DFT results

Crystal & Space group & Method & Mean atomic volume [Å³/atom] & experiment \\
\hline
LiYMo2O8 & I-4 & r2SCAN+U & 12.2 & LiYMo2O8 (P-1): volume 13.00 Å³/atom (diffraction) \\
CaPb$_{3}$F$_{8}$ & I4/mmm, no. 139 & r2SCAN meta-GGA & 16.3 & - \\
Zr$_{2}$Nb$_{3}$Al & P6$_{3}$/mmc, no. 194 & DFT (PBEsol) & 19.0 & - \\
Tl$_{4}$SrV$_{2}$O$_{8}$ & C2, no. 5 & r2SCAN+rVV10 & 17.5 & - \\